First-principles data

Task: estimate the DFT-r2SCAN result for a (11-20)-oriented Pb5SSe2Te2 surface (No. 160) (6.6 Å thick layer).
Answer: theoretical smallest direct gap 1.012 eV

Q: What does DFT-HSE06 give for a (010)-oriented ordered GeS0.5Te0.5 surface (No. 8) (8.0 Å thick layer)?
A: The theoretical smallest direct gap is 1.302 eV.

Q: What does HSE06+D3(BJ) give for a sheet of Sb2Se3 (Pnma) (1 layer)?
A: The theoretical smallest direct gap is 1.367 eV.
Experiment gives bulk Sb2Se3 (orthorhombic, Pnma) a smallest direct gap of 1.17 eV (298 K).

Q: What does HSE06@PBE give for a (010)-oriented marcasite-type RuTe2 surface (6.4 Å thick layer)?
A: The theoretical smallest direct gap is 0.469 eV.

Q: What does DFT-r2SCAN give for a (10-10)-oriented Cd5MgS5Se surface (No. 157) (12.4 Å thick layer)?
A: The theoretical smallest direct gap is 2.265 eV.

Task: estimate the HSEsol result for Mg3P2 (No. 164).
Answer: theoretical smallest direct gap 2.550 eV
Experimentally, Mg3P2 (Ia-3) has a band gap of 1.6 eV (approximate value).

Q: What does HSE06@PBE give for thenardite-type Ag2SO4?
A: The theoretical smallest direct gap is 3.092 eV.

Q: What does HSE06@PBE give for AlInGa4As6 (No. 8)?
A: The theoretical smallest direct gap is 1.262 eV.

Task: estimate the HSEsol result for a (010)-oriented Al3InP2Sb2 surface (No. 8) (6.3 Å thick layer).
Answer: theoretical smallest direct gap 0.936 eV

Task: estimate the DFT-r2SCAN result for a (11-20) film of SrPbCl4 (about 8 Å thick ({110} on the underlying cubic axes), with Ca for the outermost Pb).
Answer: theoretical smallest direct gap 4.582 eV

Task: estimate the DFT-PBEsol result for the (11-20) surface of InAlAsSb (P3m1) (8.5 Å film).
Answer: theoretical smallest direct gap 1.355 eV

Task: estimate the DFT-PBEsol result for a (110)-oriented ZnSe surface (6.0 Å thick layer).
Answer: theoretical smallest direct gap 1.954 eV
Experimentally, bulk ZnSe (F-43m) has a band gap of 2.58 eV (298 K, direct).

Q: What does HSE06@PBE give for ordered Mg0.5Zn0.5O (No. 166)?
A: The theoretical smallest direct gap is 4.845 eV.
As measured, Mg0.5Zn0.5O (alloy, P63mc) has a band gap of 4.5 eV (film).

Task: estimate the DFT-r2SCAN result for an atomically thin sheet of Sn5ZnO6 (No. 6) (2 monolayers).
Answer: theoretical smallest direct gap 1.876 eV

Q: What does PW91 give for a (10-10)-oriented ZnO surface (11.4 Å thick layer)?
A: The theoretical smallest direct gap is 0.941 eV.
In experiments on bulk ZnO (P63mc), the band gap is 3.2 eV (bulk).

Task: estimate the HSE06@PBE result for PbHgTe2 (No. 160).
Answer: theoretical smallest direct gap 1.198 eV

Q: What does PBE+D3(BJ) give for the (11-20) surface of In3Al2AsSb4 (R3m) (4.4 Å film)?
A: The theoretical smallest direct gap is 1.443 eV.

Task: estimate the DFT-HSE06 result for Hg2Mg3S4Se (No. 160).
Answer: theoretical smallest direct gap 1.117 eV

Task: estimate the DFT-HSE06 result for the (010) surface of Na3In2CoO6 (C2/m) (4.7 Å film).
Answer: theoretical smallest direct gap 2.593 eV

Q: What does PBE0@PBE give for the (001) surface of YNbO4 (P21) (15.8 Å film)?
A: The theoretical smallest direct gap is 4.738 eV.
Measurements on bulk YNbO4 (C2/c) find a band gap of 4.1 eV.

Task: estimate the PBE+D3(BJ) result for ScSbSeTe2 (No. 8).
Answer: theoretical smallest direct gap 0.202 eV

Q: What does HSE06@PBE give for a (010)-oriented In2GaAlAs4 surface (No. 8) (10.4 Å thick layer)?
A: The theoretical smallest direct gap is 1.570 eV.

Q: What does DFT-PBEsol give for a (11-20)-oriented ordered HgS0.5Te0.5 surface (No. 160) (6.6 Å thick layer)?
A: The theoretical smallest direct gap is 0.802 eV.

Q: What does DFT-HSE06 give for a (100)-oriented In3PAs2 surface (No. 119) (4.3 Å thick layer)?
A: The theoretical smallest direct gap is 2.248 eV.
When bulk In3PAs2 (alloy, F-43m) is measured, the band gap is 0.7 eV (0 K, transmission edge and photoluminescence).

Task: estimate the DFT (LDA) result for an atomically thin sheet of BiSbS3 (No. 160) (1 monolayer).
Answer: theoretical smallest direct gap 1.159 eV

Task: estimate the revTPSS result for ScGe2SbS5 (No. 156).
Answer: theoretical smallest direct gap 0.854 eV

Task: estimate the DFT-HSE06 result for the (11-20) surface of MgCd2Zn2Te5 (R3m) (4.5 Å film).
Answer: theoretical smallest direct gap 3.078 eV

Q: What does revPBE give for a (0001)-oriented phenacite-type Ge3N4 surface (7.7 Å thick layer)?
A: The theoretical smallest direct gap is 0.902 eV.

Q: What does HSE06@PBE give for InP?
A: The theoretical smallest direct gap is 1.363 eV.
In the lab, it shows a band gap of 1.35 eV (300 K).

Task: estimate the DFT-PBEsol result for a (010)-oriented monoclinic ZrO2 surface (13.1 Å thick layer).
Answer: theoretical smallest direct gap 2.078 eV
As measured, bulk ZrO2 (monoclinic, P21/c) has a smallest direct gap of 5.3 eV (electron energy loss spectroscopy).

Q: What does PBE0@PBE give for the (11-20) surface of TlBiSeTe (R3m) (8.7 Å film)?
A: The theoretical smallest direct gap is 2.176 eV.

Task: estimate the DFT-HSE06 result for a (010)-oriented PdSeS surface (No. 14) (8.5 Å thick layer).
Answer: theoretical smallest direct gap 0.946 eV
Experimentally, bulk PdSeS (alloy, Pbca) has a band gap of 0.65 eV.